First-principles data

With HSE06+D3, we obtain for rhombohedral As1 N1 Th1 Zn1 (R3̄m) a calculated bandgap of 0.90 eV.

Calculations on rhombohedral As4 K1 Th3 (R3̄m) with r2SCAN meta-GGA yield a net magnetization of 0.00 μ_B/atom.

Calculations on Te2I (P4/nmm) (compare: structure) with DFT (PBE) yield a DFT-PBE atomic volume of 39.93 Å3/atom and an energy of formation calculated with the PBE functional of -0.011 eV/atom. Experimentally, Te2I (Pnma) has a volume of 35.98 Å³/atom (diffraction).

With PBEsol, we obtain for MgO: MgO with 2 B and 1 H added, and 3 Mg removed, in charge state −2, structure 787ac0 a total energy change from the initial state of -3.59 eV.

Calculations on ZnAl2Te4 (Pmn21) with DFT (PBEsol) yield a net magnetization of 0.00 μ_B/atom.

With r²SCAN+rVV10, we obtain for a (110) slab of H-LaBO₃ an ionisation energy of 6.13 eV.

With GW (G₀W₀@r²SCAN), we obtain for CsLiWO4 (I-4) (start: r²SCAN) a calculated bandgap of 7.40 eV.

With r2SCAN meta-GGA, we obtain for orthorhombic Ca3 In1 Ni5 (Imma) a mean atomic volume of 16.6 Å3/atom.